Computed values

Crystal, Space group, System, measured, Functional, Remark, Result
Ti₂NbTa₂C₅, R3m, 1.5 GPa, -, optB88-vdW, -, computed band gap 0.0 eV
ScZrC₂, R3̄m, -, -, PBEsol, -, density 5.273 g/cm³; mean distance to the nearest neighbour 2.321 Å; lattice constant a 3.296 Å; lattice constant c 16.09 Å; mean distance from the Zr site to its 6 nearest neighbours 2.315 Å
K₂SbNbO₆, Pmm2, -, -, r2SCAN, -, mean electron effective mass 0.27 m_e
Ba₄SrZr₅O₁₅, Cmmm, -, -, HSE06@PBE, -, computed smallest direct gap 5.176 eV
silica, Fddd, +0.5% isotropic strain within the (001) plane, unstrained SiO2 (P3121): volume 12.58 Å³/atom (diffraction), PET-OMAD-S (machine-learned potential), -, volume 14 Å³/atom
CdPb₅O₆, -, "ultrathin sheet, ε_yy = +1%, other strain components zero, y in-plane and ⊥ shortest lattice vector", -, HSE06@PBE, -, computed band gap 3.2 eV
lithium zinc thiophosphate, I4̄, "ε_biax = -4.5% in the (001) plane, all other strains zero", -, PBEsol, -, static dielectric constant 8
beta-hafnium nitride bromide, -, -, -, MACE-MPA-0+D3(BJ) (machine-learned potential), -, lowest optical phonon at the zone centre (negative if imaginary) 75.01 cm⁻¹
CaCdCo4O8, F-43m, at 20 GPa, -, PBE, doubtful, hole mass (harmonic mean over directions) 5.112 m_e
3R-niobium diselenide, -, -, volume 21.62 Å³/atom (diffraction), PBE+D3(BJ), -, volume 21 Å³/atom
titanium nitride, -, -, volume 9.51 Å³/atom (diffraction), PBE, -, volume 10 Å³/atom
Ru₄Ge₃Pb, R3, -, -, r2SCAN, doubtful: the gap is so narrow that the bands may be crossed or inverted, computed smallest direct gap 0.139 eV
YSc₂AlN₄, P2/m, -, -, PET-MAD-S 1.6+D3(BJ) (machine-learned potential), -, bulk modulus 190 GPa
TiP, Fm-3m, started as rocksalt, -, LDA (VWN), doubtful: it includes the strain energy of another functional's geometry, energy relative to the P63/mmc structure -45.21 meV/atom
Co4B3, C2/c, -1.5% biaxial strain in the (100) plane, -, PBE, -, lattice constant a 6.375 Å; lattice constant b 4.831 Å; lattice constant c 7.541 Å; density 7.812 g/cm³; mean distance to the nearest neighbour 1.952 Å; shortest distance from B to its first shell of neighbours 1.873 Å
ordered SnS₀.₅Se₁.₅, P3̄m1, "P3̄m1 ordering, 25% unlike pairs", -, r2SCAN+D3(BJ), -, formation energy -0.5 eV/atom